Calculated properties

formula; symmetry; system; functional; remark; result; experiment
ScSnTe; P4/nmm; at 1 GPa; LDA; without LO-TO splitting; top optical phonon 209 cm-1; -
TaNbSi2P2; P4mm; -; PBEsol+DMFT; -; "largest lasting moment of a d shell in the paramagnet 0.060 μB; largest instantaneous moment of a d shell 1.696 μB; mass enhancement of the quasiparticles 1.025"; -
Na2BeGeSe3S; No. 1; (001) in-plane biaxial strain of +0.75%; r2SCAN; -; "lattice constant a 6.364 Å; lattice constant b 6.349 Å; lattice constant c 6.436 Å; density 3.501 g/cm³; mean distance to the nearest neighbour 2.350 Å; shortest distance from Na to its first shell of neighbours 2.781 Å"; -
full-Heusler TiCo2Ga; -; (001) in-plane biaxial strain of +1.5%; SevenNet-l3i5 (machine-learned potential); -; volume 12.5 Å³/atom; unstrained TiCo2Ga (Fm-3m): volume 12.50 Å³/atom (diffraction)
Ti-W-Ni compound Ti2WNi; No. 225; -; PBEsol; -; "elastic constant C44 83.08 GPa; Drude plasma energy (mean over directions) 3.326 eV; resistivity times mean free path, ρλ (mean over directions) 17.53 10⁻¹⁶ Ω m²; Poisson's ratio (Hill average) 0.308; longitudinal speed of sound in a polycrystal 5.529 km/s; transverse speed of sound in a polycrystal 2.914 km/s"; -
TiMo2SiC4; No. 156; -; PBEsol; -; volume 11.7 Å³/atom; -
lithium sodium oxide LiNaO; No. 129; -; evGW0@PBEsol; -; calculated band gap 4.21 eV; -
Au4Ge4BiSb3; No. 156; -; PET-OMat-S (machine-learned potential); doubtful: it relaxed to a cell whose proportions differ from the given one's by over 8%; "elastic constant C44 15.48 GPa; highest zone-centre vibration of the computed cell 149.1 cm⁻¹; Poisson's ratio (Hill average) 0.402; longitudinal speed of sound in a polycrystal 2.325 km/s; transverse speed of sound in a polycrystal 0.941 km/s; elastic Debye temperature 111.1 K"; -
cesium silver hafnium sulfide Cs2Ag2HfS4; No. 21; -; r2SCAN; -; volume 29.5 Å³/atom; -
Ta4Nb2C5N; No. 8; -; PBEsol; -; "longitudinal speed of sound in a polycrystal 6.515 km/s; transverse speed of sound in a polycrystal 3.577 km/s; elastic Debye temperature 530.6 K"; -
Sr2SSe; No. 160; -; LDA; -; energy relative to the P4/mmm structure 78.72 meV/atom; -
bismuth copper oxide BiCuO4; No. 65; (001) in-plane biaxial strain of -1%; PBEsol+DMFT; -; "largest lasting moment of a d shell in the paramagnet 0.338 μB; largest instantaneous moment of a d shell 0.987 μB; mass enhancement of the quasiparticles 1.530"; -